YbAgGe (P-62m): calculated and measured properties

Lattice constant a. Calculations give 7.011 Å with PBEsol, 7.078 Å with r²SCAN+D4, 7.113 Å with HSE06, 7.381 Å with BLYP, 7.128 Å with PBE0, 7.017 Å with vdW-DF-cx, 7.052 Å with r²SCAN+D3, 7.172 Å with PBE, 7.099 Å with rev-vdW-DF2, 7.211 Å with rVV10, 6.928 Å with HSE06+D3, 7.108 Å with r2SCAN, 7.06 Å with r²SCAN+rVV10 and 6.903 Å with LDA. In the lab it is 7.05 Å (ZrNiAl type, 298 K) and 7.052 Å (diffraction).

C66. Calculations give 34.9 GPa with PBEsol, 34.1 GPa with vdW-DF-cx, 27.5 GPa with optB88-vdW, 26.5 GPa with rVV10, 37.3 GPa with revPBE+D3, 35.1 GPa with AM05, 26.5 GPa with revPBE, 30.4 GPa with rev-vdW-DF2, 31.2 GPa with optB86b-vdW, 28.8 GPa with PBE, 34.5 GPa with PBE+D3, 34.2 GPa with SCAN, 25.6 GPa with RPBE and 37.9 GPa with LDA. Experiment gives 25 GPa (hexagonal, single crystal, 4.2 K, zero field, ultrasonic phase comparison).

Lattice constant c. Calculations give 4.23 Å with AM05, 4.226 Å with MS2, 4.236 Å with revTPSS, 4.22 Å with r²SCAN+rVV10, 4.233 Å with rev-vdW-DF2, 4.273 Å with PBE, 4.239 Å with r2SCAN, 4.169 Å with LDA, 4.407 Å with PBE0, 4.236 Å with optB88-vdW, 4.212 Å with PBE+D3, 4.207 Å with PBEsol, 4.224 Å with r²SCAN+D4 and 4.437 Å with HSE06. In the lab it is 4.14 Å (ZrNiAl type, 298 K).

Volume. Calculations give 20.06 Å³/atom with HSE06+D3, 20.61 Å³/atom with r2SCAN, 20.62 Å³/atom with HSEsol, 21.6 Å³/atom with HSE06, 20.16 Å³/atom with r²SCAN+D3, 22.05 Å³/atom with RPBE, 21.76 Å³/atom with BEEF-vdW, 19.96 Å³/atom with AM05, 19 Å³/atom with LDA, 22.72 Å³/atom with B3LYP, 19.9 Å³/atom with PBEsol, 21.55 Å³/atom with PBE0, 21.15 Å³/atom with PBE and 21.39 Å³/atom with rVV10. Measurements give 19.81 Å³/atom (diffraction).

C44. Calculations give 52 GPa with vdW-DF3-opt2, 34.2 GPa with BLYP, 32 GPa with vdW-DF2, 53.12 GPa with r2SCAN, 56.3 GPa with PBEsol, 55.2 GPa with SCAN, 42.83 GPa with MACE-MPA-0 (machine-learned potential), 60.1 GPa with LDA, 56.6 GPa with PBE+D3, 47.5 GPa with PBE, 51 GPa with rev-vdW-DF2, 56 GPa with vdW-DF-cx, 55.9 GPa with AM05 and 44.7 GPa with rVV10. In the lab it is 34.4 GPa (hexagonal, single crystal, 4.2 K, zero field, ultrasonic phase comparison).

Density. Calculations give 9.84 g/cm³ with PBEsol and 9.49 g/cm³ with r2SCAN. Measurements give 9.801 g/cm³ (ZrNiAl type, 298 K, from lattice constants).